Computed values

| Compound | Symmetry | System | Theory | Remark | Result | expt. |
|---|---|---|---|---|---|---|
| BaSn2Te3 | C2/c | (001) surface, 8.7 Å film | LDA | - | VBM depth below vacuum 4.38 eV | - |
| TiAlCu6 | Pmm2 | - | PBEsol | - | density of states within about 0.4 eV of the Fermi energy 0.453 states/eV per atom; mixing enthalpy with respect to Pmmn TiCu₃ and Pmmn AlCu₃ 27.53 meV/atom | - |
| cubic La₆In₂CO | #225 | phosphorus incorporated on the carbon sublattice (PC), 1 in 4 | BEEF-vdW | - | density of states within about 0.4 eV of the Fermi energy 0.665 states/eV per atom | - |
| tetragonal La₂Pd₄Ge₃As | #99 | neutral lanthanum-site vacancy (VLa) (next to 8 Ge and 8 Pd), 30-atom cell, from the pure elements | r2SCAN | - | defect formation enthalpy ΔHf 4.76 eV | - |
| tetragonal YPdAs₂ (100) | #129 | 12.0 Å film | HSE06 | - | calculated energy gap 0.00 eV | - |
| B19 TiAu | - | - | r2SCAN | - | a-axis lattice constant 4.603 Å; cell parameter along the b axis 2.972 Å; lattice parameter c 4.930 Å; ρ 12.05 g/cm³; mean nearest-neighbour distance 2.830 Å; avg. distance from Ti to its 12 NNs 2.883 Å | a = 4.622, b = 2.914, c = 4.897 Å (orthorhombic Pmma, 5 K, neutron powder diffraction, on the paper's own axes) |
| Cd2SeTe | Cm | - | r2SCAN | - | a-axis lattice constant 16.59 Å; cell parameter along the b axis 4.496 Å; lattice parameter c 7.750 Å | - |
| Y2NiSi3 | P6/mmm | neutral Ni-on-Si antisite, 24-atom cell, from the pure elements | HSE06 | doubtful: it includes the strain energy of another functional's geometry | defect formation enthalpy ΔHf 1.29 eV | - |